Calculated properties

| Formula | Symmetry | Theory | Remark | Formation enthalpy [eV/atom] | observed |
|---|---|---|---|---|---|
| PrFe4P12 | Im-3 | OFR2 | - | -0.63 | - |
| magnetite (Fe3O4) | - | HSEsol | - | -1.75 | formation enthalpy -1118 kJ/mol (magnetite, 298 K) |
| AlB2-type LuB2 | P6/mmm | PET-OMat (a learned potential that was trained on PBE), at its own relaxed structure and not DFT's | - | -0.68 | - |
| orthorhombic BiSeI | Pnma | revPBE | it relaxed far from the starting structure | -0.42 | formation enthalpy -103 kJ/mol, or -0.355 eV per atom (at 298 K, by electromotive force measurements) |